With HSE06, we obtain for the (110) facet of Rb$_{2}$TcCl$_{2}$I$_{4}$ [C2/m, no. 12] (18.3 Å film) (remark: doubtful: the run may have ended in a false, metastable or unconverged electronic or spin state) a calculated band gap of 0.00 eV.
With LDA, we obtain for the (110) surface of MnAu2Ga [Fm-3m] (8.9 Å film) a density of states within about 0.2 eV of the Fermi level of 0.518 states/eV per atom, a spin polarisation near the Fermi level of -24.25 % and a largest spin moment on one atom of 3.994 μB.
Calculations on Ge substituting for Si in Sc4Si3 [I-43d] (1 in 12) with PBEsol yield a substitution energy of -0.28 eV.
Calculations on the (11-20) surface of ZrNb3CN3 [P3m1] (6.1 Å film) with HSE06 yield a calculated band gap of 0.00 eV.
Calculations on the (010) facet of GeSiCSn [Pmm2, no. 25] (9.4 Å film) with r2SCAN yield a work function of 4.59 eV.
With HSE06, we obtain for the (11-20) surface of Au2SnBi [P-6m2] (6.7 Å film) (remark: doubtful: it includes the strain energy of another functional's geometry) a surface energy of 0.57 J/m2.
With HSE06, we obtain for the (11$\bar{2}$0) facet of WMo$_{2}$Ru$_{3}$ [P$\bar{6}$m2, no. 187] (5.5 Å film) a work function of 4.44 eV.
Measurements on Ca5Ir3O12 (P-62m) find a = 9.421, c = 3.194 Å (hexagonal spin-chain, single crystal, single-crystal X-ray diffraction). With r2SCAN, we obtain for Ca$_{5}$Ir$_{3}$O$_{12}$ [P$\bar{6}$2m, no. 189] a lattice constant a of 9.397 Å and a lattice constant c of 3.212 Å.
With r2SCAN, we obtain for ordered TaW$_{0.5}$Mo$_{0.5}$ [Fm$\bar{3}$m, no. 225] a lattice constant a of 6.442 Å.
Calculations on P$_{O}$ in Cs$_{4}$RhO$_{4}$ [C2/m, no. 12] (1 in 16) with BLYP (remark: doubtful) yield a calculated widest gap near the Fermi level of 0.277 eV.
With LDA, we obtain for the (100) facet of BaMgAg [I4/mmm, no. 139] (4.7 Å film) a work function of 2.76 eV.
Calculations on the (10$\bar{1}$0) facet of AuGa [P6$_{3}$/mmc, no. 194] (10.0 Å film) with HSE06 yield a density of states within about 0.2 eV of the Fermi level of 0.377 states/eV per atom.
With SG4, we obtain for Zr$_{Hf}$ (14-fold site) in Hf$_{4}$NiGe$_{4}$ [C2/m, no. 12] (1 in 12) (remark: doubtful: it includes the strain energy of another functional's geometry) a substitution energy of -0.27 eV.
Calculations on a 2D sheet of As$_{2}$S$_{2}$Se with r2SCAN yield an electron affinity of 3.54 eV.
With r2SCAN, we obtain for RuCo$_{3}$Cu$_{4}$Au [Imm2, no. 44] a calculated band gap of 0.00 eV.
With r2SCAN, we obtain for Pt$_{Pd}$ in Y$_{3}$PdAg$_{2}$ [P$\bar{3}$m1, no. 164] (1 in 6) a density of states within about 0.4 eV of the Fermi level of 0.639 states/eV per atom.
Calculations on ordered K$_{0.4}$Li$_{0.6}$I [C2/m, no. 12] with r2SCAN yield a calculated widest gap near the Fermi level of 4.647 eV and a calculated gap between filled and empty levels of 4.647 eV.
With r2SCAN, we obtain for V$_{S}^{×}$ (next to 3 Cr and 1 Zn) in MnZnCr$_{4}$S$_{8}$ [F$\bar{4}$3m, no. 216] (28-atom cell) a net spin moment of the cell of 14 μB and a largest spin moment on one atom of 4.212 μB.
With PBEsol, we obtain for Sr$_{4}$PbTe$_{5}$ [I4/mmm, no. 139] a volume of 35.6 Å³/atom.
With GAM, we obtain for Pd$_{6}$Ag$_{5}$Sn [P2/m, no. 10] a density of states within about 0.4 eV of the Fermi level of 0.272 states/eV per atom.
Calculations on the (110) facet of ZrPbO$_{4}$ [I4$_{1}$md, no. 109] (4.9 Å film) with HSE06 yield a calculated smallest direct gap of 2.770 eV.
Calculations on Te$_{i}^{×}$ in Ag$_{5}$BiTe$_{6}$ [C2/m, no. 12] (36-atom cell, from the pure elements) with rMS-RPBEl (remark: doubtful: it includes the strain energy of another functional's geometry) yield a defect formation energy of 0.44 eV.
Experimentally, bulk ZnO (phase not stated) has a band gap of 3.2 eV (probably optical gap). With HSE06, we obtain for the (100) facet of ZnO [Pnma, no. 62] (14.2 Å film) a calculated band gap of 2.62 eV.
With HISS, we obtain for the (100) surface of orthorhombic LaYO3 [Pnma] (9.1 Å film) an ionization energy of 6.59 eV.